DFT results

orthorhombic CaMgNb2B8 (#71) | LDA | DOS within ~0.4 eV of EF 0.212 states/eV per atom
tetragonal YGaAl2N4 (#111) | GW (G₀W₀@PBEsol) | calculated smallest valence-to-conduction band gap at the same k-point 3.718 eV
orthorhombic La2Ni8SiGe (#71) | PET-OMat-S (machine-learned potential) | shear sound speed (polycrystalline) 2.566 km s⁻¹ | Debye temperature from elastic constants 350.4 K
Cu3N (P6322) | MACE-MPA-0 (machine-learned potential) (remark: without LO-TO splitting) | top zone-centre optical mode 485 1/cm [experimental value: Cu3N (cubic anti-ReO3, Pm-3m): highest zone-centre phonon = 629.1 cm⁻¹ (film, FTIR reflectivity and transmissivity)]
LiVF6 (C2/m), +2.4% uniaxial strain along [001] | r2SCAN (remark: doubtful: two programs disagree under PBEsol) | εs 7
tetragonal CaMg3La2 (#123), lattice fixed to that of SrMg3La2 | r2SCAN | bulk resistivity at room temperature 63 μΩ cm
Heusler NbCo2Al (Fm-3m), +1.6% biaxial strain in the (001) plane | WC | DOS within ~0.2 eV of EF 0.375 states/eV per atom | average vF 2.927 10⁵ m/s | spin polarisation near the Fermi level 47.84 % | largest atomic spin magnetic moment 0.948 μB [experimental value: unstrained NbCo2Al (Fm-3m): ordered moment = 0.67 μB (for Co)]
trigonal Ga5AlSb6 (#157) | r2SCAN | hole eff. mass (directional harmonic avg.) 0.097 mₑ